InGaAs2 (Pmc21), neutral As-on-Ga antisite, 32-atom cell | r2SCAN | mean outward shift of the defect site's first shell of neighbours 0.132 Å | largest shift of a host atom 0.196 Å
WNi₃Zn₂ (P4/mmm, tetragonal) | HSE12s | density of states within about 0.2 eV of the Fermi level 0.391 states/eV per atom
Rb₃CrH₆ (Fm3̄m, cubic) | PBEsol | Poisson's ratio (Hill average) 0.252 | longitudinal speed of sound in a polycrystal 3.615 km/s | transverse speed of sound in a polycrystal 2.081 km/s | elastic Debye temperature 269.5 K
Ag₂Cu₇Al₃ (Imm2, orthorhombic), (010) facet, 16.6 Å film | PET-MAD-S 1.6 (machine-learned potential) | surface energy 1.85 J/m2
La₂ZnTiO₆ (P2₁/c, monoclinic) | PBEsol | theoretical band gap 2.94 eV; vs measured: band gap 3.9 eV (powder, diffuse reflectance)
RuWO₅ (Pmma, orthorhombic) | PBEsol+DMFT | largest lasting moment of a d shell in the paramagnet 0.239 μB | largest instantaneous moment of a d shell 1.554 μB | mass enhancement of the quasiparticles 1.230
TiRu₂Ge, (110)-cut slab, about 8 Å thick | HSE06 | work function 4.25 eV
Hf₄Nb₂Al₃C₃ (C2/c, monoclinic), neutral C vacancy defect (site 2 of 2), 24-atom cell | PBEsol | density of states within about 0.4 eV of the Fermi level 0.510 states/eV per atom
Hf₂ZrTiSe₈ (P2/m, monoclinic), substitutional vanadium on the Hf site, 1 in 6 | PBE0 (remark: doubtful: the k-mesh, or the interpolation on it, may be too coarse) | theoretical widest gap near the Fermi level 0.624 eV | theoretical gap between filled and empty levels 0.624 eV | net spin moment of the cell 1 μB
Ru₃IrCu₂Al₆ (P4mm, tetragonal), neutral Cu-on-Ir antisite defect, 48-atom cell, from the pure elements | r2SCAN | defect formation energy 1.61 eV
Ti8AgPdZn2 (I4/mmm) | optB88-vdW | density of states within about 0.4 eV of the Fermi level 0.818 states/eV per atom
cristobalite-type GeO₂ (P4₁2₁2, tetragonal), (101) facet, 4.1 Å film | PBEsol | surface energy 0.34 J/m2
Mg₂Rh₃In (Cmmm, orthorhombic), neutral In vacancy defect, 54-atom cell, from the pure elements | OFR2 (remark: doubtful: it includes the strain energy of another functional's geometry) | defect formation energy 4.04 eV
Hf₈Al₂C₃N₃ (P3̄m1, trigonal), substitutional P on the N site (site 2 of 2), 1 in 9 | TM (remark: doubtful: it includes the strain energy of another functional's geometry) | substitution energy 2.69 eV
Hf₅ZrRu₆ (Cmmm, orthorhombic) | HISS | density of states within about 0.4 eV of the Fermi level 0.123 states/eV per atom
SrAs₂S₄ (P1, triclinic) | HSE06 | volume 26.7 Å³/atom
Tl3SeF (P21/m), (010) surface, 4.2 Å film | PET-MAD-S 1.6 (machine-learned potential) | surface energy 0.13 J/m2
HgSbP (P3m1, trigonal), (112̄0) facet, 5.8 Å film | PBEsol | electron affinity 3.91 eV
Ba₃MnSb₂O₆ (P3̄m1, trigonal), (101̄0) facet, 10.0 Å film | PBEsol | net moment 0.42 μB/atom
Ti3CuAl2 (P2/m), (001) surface, 13.7 Å film | rev-vdW-DF2 | density of states within about 0.2 eV of the Fermi level 1.159 states/eV per atom
Sn₆GeSi₅ (Pm, monoclinic), substitutional Al on the Sn site (site 3 of 6), 1 in 12 | LDA | substitution energy 0.21 eV
LuF3 (Pm-3m), S substituting for F, 1 in 24 | HSE06 | theoretical widest gap near the Fermi level 3.432 eV | theoretical gap between filled and empty levels 2.611 eV | net spin moment of the cell 1 μB | largest spin moment on one atom 0.746 μB
W4Mo3CrC8 (Amm2), neutral Mo vacancy (site 3 of 3), 32-atom cell, from the pure elements | r²SCAN+rVV10 (remark: doubtful: it includes the strain energy of another functional's geometry) | defect formation energy 6.25 eV
LaIr₂GeSi (I4mm, tetragonal), neutral Ir-on-Si antisite defect, 25-atom cell | HSE06 | density of states within about 0.4 eV of the Fermi level 0.301 states/eV per atom